Zr4Ta4HgAu3 [No. 107] was studied in DFT-PBEsol (remark: without LO-TO splitting), where its ω_max(Γ) equals 201 cm⁻¹.

Within DFT-r2SCAN, In3NP2 [No. 186] (remark: without LO-TO splitting) is found to have an ω_max(Γ) of 518 cm⁻¹.

LiCdPTe4 [No. 82] (-0.8% [110] uniaxial strain) was studied in DFT-r2SCAN (remark: without LO-TO splitting), where its ω_max(Γ) equals 354 cm⁻¹.

Within DFT-HSE06, MgTiCuZn [No. 216] (remark: without LO-TO splitting) is found to have an ω_max(Γ) of 286 cm⁻¹.

Si3C [No. 12] (biaxially strained by +1.5% in the (001) plane) was studied in PET-OMat-S (machine-learned potential) (remark: without LO-TO splitting), where its ω_max(Γ) equals 642 cm⁻¹.

HgZn2Te3 [Imm2] was studied in DFT-r2SCAN (remark: without LO-TO splitting), where its ω_max(Γ) equals 179 cm⁻¹.

Within DFT-PBEsol, ordered Cs0.5K1.5ZnSe2 [No. 8] (remark: without LO-TO splitting) is found to have an ω_max(Γ) of 222 cm⁻¹.

Within DFT-HSE06, MnCuN [No. 129] (at a pressure of 12 GPa) (remark: doubtful: it relaxed to a cell whose proportions differ from the given one's by over 8%; without LO-TO splitting) is found to have an ω_max(Γ) of 633 cm⁻¹.

elemental chlorine (Cl) [No. 64] (at a pressure of 2 GPa) was studied in HSE06+D3 (remark: without LO-TO splitting), where its ω_max(Γ) equals 553 cm⁻¹. Experiment gives Cl (Cmce) at ambient pressure a highest zone-centre phonon of 540 cm⁻¹ (15 K, Raman spectroscopy).

Within DFT-r2SCAN, ordered NaIn0.5Ga0.5H2 [No. 38] (ε = +2.4% along [001], all other strain components zero) (remark: without LO-TO splitting) is found to have an ω_max(Γ) of 1659 cm⁻¹.

Ni5Au [No. 123] was studied in DFT-r2SCAN (remark: without LO-TO splitting), where its ω_max(Γ) equals 277 cm⁻¹.

Sn4PbGeSi2 [No. 8] was studied in DFT-PBEsol (remark: without LO-TO splitting), where its ω_max(Γ) equals 360 cm⁻¹.